## yttrium hexaboride (YB₆) [Pm3̄m]
LAK results
bulk modulus K: 179 GPa
observed: bulk modulus = 165.9 GPa (cubic CaB6-type, 300 K, synchrotron X-ray diffraction in diamond anvil cell)

## rock-salt titanium nitride
DFT (PBEsol) results
bulk modulus K: 302 GPa
observed: bulk modulus = 318 GPa (rock-salt)

## niobium triselenide (NbSe₃) [P2₁/m]
r2SCAN+D3, Reuss's bound, as under hydrostatic pressure results
bulk modulus K: 42 GPa

## β-AgI [P63mc]
vdW-DF2 results
bulk modulus K: 22 GPa
observed: bulk modulus = 24 GPa (B4, 295 K)

## ZnTe [F-43m]
LAK results
bulk modulus K: 46 GPa
observed: bulk modulus = 51 GPa

## hcp holmium
optB88-vdW results
bulk modulus K: 44 GPa
observed: bulk modulus = 40.4 GPa (298 K)

## NaNO2 [Imm2]
PET-OMAD, Reuss's bound at 300 K, on a structure that the potential relaxed and DFT didn't results
bulk modulus K: 17 GPa
observed: bulk modulus = 21.9 GPa (single crystal, diamond-anvil single-crystal XRD)

## manganese tetraboride (MnB₄) [P2₁/c]
LAK results
bulk modulus K: 269 GPa
observed: bulk modulus = 254 GPa (monoclinic, Peierls-distorted, synchrotron powder X-ray diffraction in diamond anvil cell)